Calculated properties

Within DFT (r2SCAN), YAl3N4 (space group P63mc) (remark: without LO-TO splitting) is found to have a highest-frequency Γ mode without LO–TO splitting of 747 cm-1.

In experiments on MoS2 (P63/mmc), the volume is 17.86 Å³/atom (diffraction). Within DFT (LDA), MoS2 (space group P63/mmc) is found to have an average volume per atom of 17.0 A^3/atom.

Within r2SCAN+U, columbite-type NiV2O6 is found to have a theoretical direct gap Eg^dir of 2.31 eV.

ordered Hf0.5Zr0.5N (space group P4/mmm) (wavelength: 633, thickness: 10) was studied in DFT (r2SCAN), where its a* (+ red, − green) equals -2, its CIE 1976 colour parameter b* equals 7, its C* value in CIELAB colour space equals 7, its integrated solar absorptance A_sol of an optically flat surface equals 9 %, its daylight transmittance at a film thickness of 10 nm equals 63 % and its photon-energy span of the hyperbolic band equals 0.00 eV.